Calculated properties

## Zn2SiGeAs4 (space group I-4), In substituting for Si, 1 in 4
mBJ results
theoretical highest occupied to lowest unoccupied eigenvalue gap: 0.000 eV

## Mg5ZnO6 (space group C2/m, monoclinic), point defect Cl_O (next to 5 Mg and 1 Zn), 1 in every 12 substituted
PBE results
substitution energy: 6.1 eV

## rhombohedral chromium tribromide, free-standing 2D crystal, 2L
SCAN results
electron affinity (EA): 4.5 eV

## hexagonal diamond (carbon), (0001) slab, 18.7 Å thick hydrogen-passivated film
PBE results
electron affinity (EA): 0.8 eV

## brookite TiO2 (space group Pbca), (010) surface, 9.3 Å film
PBE results
average nearest-neighbor distance ⟨dNN⟩: 1.851 Å
distance between the top and bottom atomic planes of the slab: 8.893 Å
separation of the closest pair of atoms: 1.792 Å

## NbP (niobium phosphide) (space group I4_1md, tetragonal), (110) slab, 8.2 Å slab
PBE results
theoretical band-gap energy: 0.0 eV
measured: bulk NbP (I41md): band gap = 0 eV (a metal, no gap)

## HfZrCN (space group R3m, rhombohedral), neutral point defect N_C, pure-element reservoirs, 28-atom supercell
PET-OMat-S (machine-learned potential) results
E_f: -1.6 eV

## ordered Ge0.25Si0.75O2 (space group C2, monoclinic), neutral point defect O_i, supercell size: 24 atoms
HSE06@PBE results
theoretical widest band gap in the vicinity of the Fermi level: 5.887 eV
theoretical highest occupied to lowest unoccupied eigenvalue gap: 5.887 eV

## PtAuSn8, thin film exposing the (010) face, around 12 Å in thickness, indices relative to the ordered structure's axes, outermost Sn exchanged for Ge
HSE06 results
theoretical band-gap energy: 0.0 eV

## In3AlO6 (space group R3), neutral H interstitial, 40-atom cell, from the pure elements
vdW-DF-C09 results
remark: doubtful: it includes the strain energy of another functional's geometry
E_f: 1.0 eV

## InGaP2 (space group P3m1), neutral In vacancy, 36-atom cell
PBEsol results
mean radial shift ⟨Δr⟩ of the defect's first neighbours (negative if inward): -0.373 Å
maximum host-atom displacement Δr_max: 0.454 Å

## TiSi (titanium monosilicide) (space group Cmmm, orthorhombic), neutral point defect Si_Ti, 32-atom host supercell, Ti-rich regime
PBEsol results
E_f: 2.5 eV